Nb4V2CuAu3 in Amm2, no. 38 by PET-OMAD-S (machine-learned potential) => K0 183 GPa
Sc3Pd2Zn in P4/mmm, no. 123 by HISS => K0 101 GPa
Zr2HfN3 in Immm, no. 71 by MACE-MPA-0 (machine-learned potential) => K0 260 GPa
CsRb2Br3 in P-3m1, no. 164 by PET-MAD-S 1.6 (machine-learned potential) => K0 12 GPa
Ag4Cu2Ga in I4/mmm by PBEsol => K0 113 GPa
WGeSi in I4mm, no. 107 by PBEsol => K0 211 GPa
Mg4GeSe5 in I4/m, no. 87 by PBEsol => K0 65 GPa
Zr2MgAl in Pmmm, no. 47 by PBEsol => K0 89 GPa
PbCd2ZnSe4 in Pm, no. 6 by PBEsol => K0 34 GPa
marcasite-type FeSe2, under 4 GPa pressure by r2SCAN => K0 145 GPa; vs experiment: FeSe2 (marcasite-type orthorhombic, Pnnm) at ambient pressure: bulk modulus = 114.1 GPa (single crystal, 300 K, single-crystal X-ray microdiffraction in diamond anvil cell)
Na2InGaS4 in I-42m, no. 121 by LDA => K0 46 GPa
TiTa2Nb3 in P4/mmm, no. 123 by PET-OMAD-S (machine-learned potential) => K0 144 GPa